Computed values

Within HISS, Cu2CoBr4(101) surface (No. 121) (slab thickness = 9.9 Å) is found to have an ionization potential of 7.1 eV.
Within LDA, alpha-lead(IV) oxide(010) surface (No. 60) (slab thickness = 11.9 Å) is found to have an ionization potential of 7.3 eV.
Within r2SCAN+D3(BJ), Rb2PdH4(100) surface (No. 136) (slab thickness = 14.5 Å) is found to have an ionization potential of 4.5 eV.
HfZr2SiC4(11-20) surface (No. 156) (slab thickness = 5.2 Å) was studied in vdW-DF2, where its ionization potential equals 3.7 eV.
Within HSE06, YHOSe(010) surface (No. 11) (slab thickness = 5.9 Å) is found to have an ionization potential of 5.3 eV.
Within r²SCAN, a (11-20) film of SrBiO3 (thickness t ≈ 12 Å (ordered-cell indices), S substitution at the outermost O sites) is found to have an ionization potential of 6.6 eV.
The (100) surface of CsRbCaCl4 (I4mm) (8.0 Å film) was studied in GAM, where its ionization potential equals 5.9 eV.
The (001) surface of BaSnO3 (C2/c) (11.0 Å film) was studied in HSE06, where its ionization potential equals 5.5 eV. In the lab, BaSnO3 (Pm-3m) shows an ionisation energy of 7.01 eV.
Within LDA, a sheet of PbAt2 (No. 186) (number of layers: 2) is found to have an ionization potential of 6.1 eV.
Within HSE06, BaLaNO(11-20) surface (No. 160) (slab thickness = 11.3 Å) is found to have an ionization potential of 2.5 eV.
Within LDA, GeSi5(100) surface (No. 31) (hydrogen-terminated film, 7.7 Å thick) is found to have an ionization potential of 4.8 eV.
Within PBEsol, the (001) surface of IrPTe (P213) (9.0 Å film) is found to have an ionization potential of 4.9 eV.
Within HISS+SOC, MgCd2Zn2S5(010) surface (No. 8) (slab thickness = 3.9 Å) is found to have an ionization potential of 7.2 eV.
Within r²SCAN, Cs4RhO4(100) surface (No. 87) (slab thickness = 4.3 Å) (remark: not the ground state) is found to have an ionization potential of 2.0 eV.
Within HSEsol, RbLiRuF6(11-20) surface (No. 149) (slab thickness = 5.3 Å) (remark: doubtful: the run may have ended in a false, metastable or unconverged electronic or spin state) is found to have an ionization potential of 7.7 eV.
Within HISS, Ga4GeSb2Te(100) surface (No. 121) (slab thickness = 9.0 Å) is found to have an ionization potential of 4.7 eV.
Within PBEsol, K4BeP2(11-20) surface (No. 166) (slab thickness = 5.5 Å) is found to have an ionization potential of 1.9 eV.
Within HISS, the (100) surface of Sr2AlGeAs (P21/m) (14.6 Å film) is found to have an ionization potential of 3.5 eV.
Within rVV10, the (001) face of LiCdBO3 (lithium cadmium borate) (No. 2) (slab thickness = 16.5 Å) is found to have an ionization potential of 6.1 eV.
The (010) face of Al2O3 (aluminum oxide) (No. 15) (slab thickness = 11.5 Å) was studied in TASK, where its ionization potential equals 7.3 eV.
Within TASK, anti-B-sesquioxide-type magnesium nitride(001) surface (slab thickness = 10.6 Å) is found to have an ionization potential of 2.9 eV.
Ca2ZrO4(100) surface (No. 55) (slab thickness = 11.4 Å) was studied in HSE06, where its ionization potential equals 6.6 eV.
Within r2SCAN+D3(BJ), Zn2SiF8(100) surface (No. 12) (slab thickness = 8.7 Å) is found to have an ionization potential of 8.8 eV.
The (110) face of Al4CO4 (aluminum tetraoxycarbide) (No. 36) (slab thickness = 9.6 Å) was studied in r²SCAN, where its ionization potential equals 4.1 eV.
The (001) surface of Sn3Se4 (C2/m) (12.4 Å film) was studied in HISS, where its ionization potential equals 5.4 eV.
Na2CdSiSe4(100) surface (No. 82) (slab thickness = 16.7 Å) was studied in rev-vdW-DF2, where its ionization potential equals 5.8 eV.
Tl2HSBr(100) surface (No. 11) (slab thickness = 18.0 Å) was studied in LDA, where its ionization potential equals 5.1 eV.
Sn2BiSbTe5(010) surface (No. 8) (slab thickness = 12.4 Å) was studied in HSE06, where its ionization potential equals 4.8 eV.
Within r2SCAN+D3(BJ), a sheet of Al2S2Se (No. 12) (1-layer slab) (remark: doubtful) is found to have an ionization potential of 6.1 eV.
BeZn4S5(100) surface (No. 119) (slab thickness = 5.6 Å) was studied in mBEEF, where its ionization potential equals 6.4 eV.
The (100) surface of SnS (I4/m) (16.6 Å film) was studied in r2SCAN+rVV10, where its ionization potential equals 5.4 eV. As measured, SnS (Pnma) has an ionisation energy of 4.71 eV (single crystal, (100) face, XPS valence band edge and secondary electron cutoff).
A sheet of WO2Cl2 (tungsten(VI) dichloride dioxide) (No. 9) (number of layers: 2) was studied in HSE12s, where its ionization potential equals 9.2 eV.